Computed values

## PdAuSn$_{8}$(010) surface (space group C222, no. 21), 11.6 Å thick film
GGA-PBE results
specific surface energy: 0.33 J/m2

## Fe3Sn (space group P63/mmc)
WC results
total magnetic moment per atom: 1.70 μB/atom
experiment: saturation moment per atom = 1.7 μB (single crystal, 2 K, SQUID magnetometry)

## TaNbC2 (space group P4/mmm)
GGA-PBEsol results
C13: 105.9 GPa
C33: 804.9 GPa
C44: 192.1 GPa

## YSc$_{2}$N$_{3}$(001) surface (space group Cmcm, no. 63), 4.7 Å thick film
GGA-PBE results
computed minimum direct band gap: 0.727 eV

## ScGaO3 (space group R3c)
GGA-PBE results
unit-cell edge length a: 5.229 angstrom
lattice constant c: 13.96 angstrom

## SiTiN$_{2}$ (space group R$\bar{3}$m, no. 166), point defect $\mathrm{W_{Ti}}$, 1 of 7 replaced
r2SCAN meta-GGA results
DOS near E$_{F}$ (about ±0.4 eV): 0.240 states/eV per atom

## TiNbC$_{2}$ (space group R$\bar{3}$m, no. 166)
r2SCAN meta-GGA results
unit-cell edge length a: 3.121 angstrom
lattice constant c: 15.26 angstrom

## ScAlO3 (space group R3c)
GGA-PBEsol results
remark: doubtful
m$_{e}$*: 2.76 m₀

## CaY$_{2}$Se$_{4}$ (space group P2/m, no. 10)
revPBE results
remark: doubtful: it includes the strain energy of another functional's geometry
E$_{f}$: -1.88 eV per atom

## wurtzite InN(10$\bar{1}$0) surface (space group P6$_{3}$mc, no. 186), 9.1 Å thick film
DFT-LDA results
specific surface energy: 1.51 J/m2

## Ga$_{2}$AlP$_{2}$As (space group P3m1, no. 156), point defect $\mathrm{V_{Al}}^{0}$, 24-atom simulation cell
DFT-LDA results
computed widest gap in the density of states around E$_{F}$: 0.983 eV
computed highest occupied to lowest unoccupied eigenvalue gap: 0.000 eV

## Ti$_{4}$NiPt$_{3}$Si$_{4}$ (space group P$\bar{4}$3m, no. 215)
GGA-PBE results
computed band gap E$_{g}$: 0.84 eV

## Ta$_{3}$B$_{4}$ (space group Immm, no. 71), point defect $\mathrm{V_{B}}^{0}$ (9-fold site), 35-atom supercell, B-rich conditions
MACE-MPA-0 (machine-learned potential) results
formation energy E$_{f}$: 1.87 eV

## Nb$_{3}$HfO$_{8}$ (space group Immm, no. 71)
SevenNet-0 (machine-learned potential) results
E$_{f}$: -2.71 eV per atom

## VPtS4 (space group P-3m1), Fe substituting for Pt, 1 in 4
rSCAN results
DOS near E$_{F}$ (about ±0.4 eV): 0.471 states/eV per atom
spin polarization ratio near the Fermi energy: 44.08 %
net spin magnetic moment per cell: 5.995 Bohr magnetons
highest spin magnetic moment among all atomic sites: 1.930 Bohr magnetons

## Ta$_{2}$NbRu$_{3}$ (space group P4/mmm, no. 123)
SevenNet-l3i5 (machine-learned potential) results
lowest zone-centre optic mode frequency (negative when imaginary): -83.85 cm^-1

## Fe$_{2}$PtNi(010) surface (space group C2/m, no. 12), 5.4 Å thick film
PET-OMat-S (machine-learned potential) results
specific surface energy: 2.12 J/m2

## stishovite (SiO2) (space group P42/mnm), (001) surface, 8.1 Å film
PBE+D3(BJ) results
ionization potential: 6.83 eV
experiment: SiO2 (amorphous): ionisation energy = 9.4 eV

## InPb(010) surface (space group C2/m, no. 12), 13.7 Å thick film
GGA-PBEsol results
DOS near E$_{F}$ (about ±0.2 eV): 0.527 states/eV per atom

## Y$_{2}$Sc$_{2}$InN$_{5}$ (space group C2/m, no. 12), point defect $\mathrm{V_{N}}^{0}$ (next to 2 In, 1 Sc and 3 Y), 30-atom simulation cell
GGA-PBE results
average nearest-neighbor outward relaxation at the defect site: 0.053 angstrom
maximum change in position of a host atom: 0.132 angstrom

## Ni2GeSi (space group Pmn21), (010) surface, 10.7 Å film
GGA-PBE results
electron work function: 4.65 eV

## AuCoAs$_{2}$(11$\bar{2}$0) surface (space group P$\bar{3}$m1, no. 164), 3.8 Å thick film
SevenNet-l3i5 (machine-learned potential) results
specific surface energy: 0.64 J/m2

## InAl3O6 (space group R3), N substituting for O (4-fold site), 8.33% N
DFT-LDA results
net spin magnetic moment per cell: 0.998 Bohr magnetons
highest spin magnetic moment among all atomic sites: 0.484 Bohr magnetons

## SnGe$_{2}$ZnO$_{4}$ (space group Pmm2, no. 25)
rVV10 results
volume per atom: 16.5 Å³ per atom

## Al3BP4 (space group P-43m)
HSE06 hybrid DFT results
remark: doubtful: the pseudopotential, basis or grid may have caused an error
computed band gap E$_{g}$: 1.87 eV

## delafossite AgInO$_{2}$ (space group R$\bar{3}$m, no. 166), point defect $\mathrm{Pb_{Ag}}$, 1 of 7 replaced
PBE+D3(BJ) results
remark: doubtful: it includes the strain energy of another functional's geometry
substitution energy: -0.14 eV

## TiTaMo$_{6}$ (space group P4/mmm, no. 123), point defect $\mathrm{Zr_{Ti}}$, 1 of 4 replaced
MACE-MPA-0 (machine-learned potential) results
substitution energy: 0.59 eV

## HfTaSe4 (space group C2/m), sheet, 1 layer
r2SCAN+SOC results
computed band gap E$_{g}$: 0.00 eV

## tetragonal CuMnAs, point defect $\mathrm{V_{Mn}}^{0}$, 24-atom simulation cell
GGA-PBE results
DOS near E$_{F}$ (about ±0.4 eV): 0.357 states/eV per atom
spin polarization ratio near the Fermi energy: -6.82 %
net spin magnetic moment per cell: 4.545 Bohr magnetons
highest spin magnetic moment among all atomic sites: 3.523 Bohr magnetons

## PdPb$_{4}$(110) surface (space group Ccce, no. 68), 5.9 Å thick film
GGA-PBEsol results
electron work function: 4.00 eV

## K2NiF4-type Ba$_{2}$SnO$_{4}$(001) surface, 19.9 Å thick film
HSE06@PBE results
EA: 1.04 eV

## AlInO3 (space group C2/m)
GGA-PBE results
remark: doubtful
direction-averaged hole mass m$_{h}$ (harmonic mean): 4.828 m₀